Calculated properties

With GGA-PBEsol, we obtain for TlNO₃ (space group R3m, No. 160) a lowest optical phonon at the zone centre (negative if imaginary) of 77.60 cm⁻¹, a mean electronic relative permittivity of 3.266, a long-wavelength refractive index (mean over directions) of 1.807 and a birefringence (extraordinary less ordinary index) of -0.321. Measurements on TlNO3 (orthorhombic, Pnma) find a refractive index of 1.817 (at 589 nm).
With rVV10, we obtain for CaAuLi (space group Imm2) (at 6 GPa) a calculated band gap of 0.00 eV. In the lab, CaAuLi (Pnma) at ambient pressure shows a band gap of 0 eV (metallic, no gap).
Calculations on InZn₂LaGe (space group Imm2, No. 44) with rSCAN (remark: doubtful: it includes the strain energy of another functional's geometry) yield a formation energy of -0.47 eV/atom.
Calculations on Ga₂Pb₃O₆ (space group I4/mmm, No. 139) with DFT-LDA yield a calculated smallest direct gap of 1.490 eV.
With HISS, we obtain for Ga₆PtNiCo₄ (space group I4/mmm, No. 139) (at a pressure of 5 GPa) a calculated band gap of 0.00 eV.
With HSE06+D3, we obtain for ScI₃ (space group R3̄, No. 148) (under biaxial strain of -1.5% in the (0001) plane) a calculated smallest direct gap of 3.317 eV, an energy relative to the unstrained cell of 2.286 meV/atom and a mean in-plane stress, positive in tension of -0.593 GPa.
Calculations on CuCdOS (space group P4/nmm, No. 129) (under biaxial strain of +0.75% in the (100) plane) with HSE06 hybrid DFT yield a calculated band gap of 0.00 eV.
Calculations on CsRbTe (space group P4/nmm, No. 129) with GGA-PBEsol yield an elastic Debye temperature of 101.9 K.
With WC, we obtain for TiLa₂SrO₆ (space group R3̄, No. 148) a formation energy of -3.38 eV/atom.
With WC, we obtain for Al₄Cu₂PtIr (space group Cmm2, No. 35) a density of states within about 0.2 eV of the Fermi level of 0.272 states/eV per atom.
With r2SCAN meta-GGA, we obtain for MgBeSe₂ (space group I4̄2d, No. 122) a hole mass (harmonic mean over directions) of 0.568 m_e.
Calculations on Ag₂LaSi₂ (space group Fmmm, No. 69) with r2SCAN meta-GGA yield a lattice constant a of 6.083 Å, a lattice constant b of 6.097 Å, a lattice constant c of 10.66 Å, a density of 6.899 g/cm³, a mean distance to the nearest neighbour of 2.637 Å and a mean distance from Ag to its 4 nearest neighbours of 2.622 Å.
Calculations on LiAg3TiSe3S (space group R3m) with GGA-PBEsol yield a transverse speed of sound in a polycrystal of 1.641 km/s and an elastic Debye temperature of 190.6 K.
Calculations on SnSi₃ (space group Cmcm, No. 63) with PBEsol on HSE06 bands + SOC yield an electron mobility at 300 K (mean over directions) of 937.4 cm²/(V s) and a hole mobility at 300 K (mean over directions) of 2377 cm²/(V s).
Calculations on GaMg₂AgO₄ (space group I4̄2m, No. 121) with HSE06 hybrid DFT (remark: without LO-TO splitting) yield a highest zone-center phonon frequency of 657 cm-1.
With GGA-PBEsol, we obtain for Mo2Si2C (space group P63/mmc) a volume of 13.6 Å³/atom.
With B3PW91, we obtain for HfCu₄Te₄ (space group I4̄2m, No. 121) a calculated smallest direct gap of 2.833 eV.
Calculations on AuCs₂Cl (space group Fm3̄m, No. 225) with PET-OMat-S (machine-learned potential) yield a bulk modulus of 12 GPa.
With GGA-PBEsol, we obtain for Ir₅Re (space group Cmmm, No. 65) (under biaxial strain of -1.5% in the (001) plane) a volume of 13.9 Å³/atom.
Calculations on SrCa2LaNi (space group P4/mmm) with r2SCAN+rVV10 yield a formation energy of -0.05 eV/atom.
Calculations on GaTlMg₂Li₂O₆ (space group C2, No. 5) with GGA-PBEsol yield a calculated smallest direct gap of 2.050 eV.
Calculations on AlRu₂Nb (space group Fm3̄m, No. 225) (+0.8% uniaxial deformation along [001]) with WC yield a density of states within about 0.2 eV of the Fermi level of 0.077 states/eV per atom.
Calculations on Cd6Te5Se (space group Cm) with HSE06 hybrid DFT (remark: without LO-TO splitting) yield a highest zone-center phonon frequency of 172 cm-1.
Calculations on AlIn₂ (space group P4/mmm, No. 123) with MACE-MPA-0 (machine-learned potential) yield a volume of 24.8 Å³/atom.
Calculations on ZrPd2Ga (space group P63/mmc) with DFT-LDA yield a density of states within about 0.2 eV of the Fermi level of 0.597 states/eV per atom.
Calculations on Cu2MgGeSe4 (space group I-42m) with PET-MAD-S 1.6 (machine-learned potential) (remark: without LO-TO splitting) yield a highest zone-center phonon frequency of 285 cm-1.
With HSE06 hybrid DFT, we obtain for Au2AgSn2 (space group P-3m1) a volume of 22.6 Å³/atom.
With HSE06+D3, we obtain for NOClF₄ (space group I4cm, No. 108) (at a pressure of 1.5 GPa) a lowest optical phonon at the zone centre (negative if imaginary) of 36.36 cm⁻¹.
With GGA-PBEsol, we obtain for AlCuMg (space group P6̄2m, No. 189) (remark: without LO-TO splitting) a highest zone-center phonon frequency of 330 cm-1.
Calculations on Hg₂Cd₃S₄Se (space group R3m, No. 160) with DD-RSH-CAM+SOC yield a calculated band gap of 1.15 eV.
With GGA-PBEsol, we obtain for PdRuSc₂ (space group P4/mmm, No. 123) (remark: without LO-TO splitting) a highest zone-center phonon frequency of 325 cm-1.
Calculations on GaPtV (space group F4̄3m, No. 216) with TASK yield a hole mass (harmonic mean over directions) of 0.405 m_e.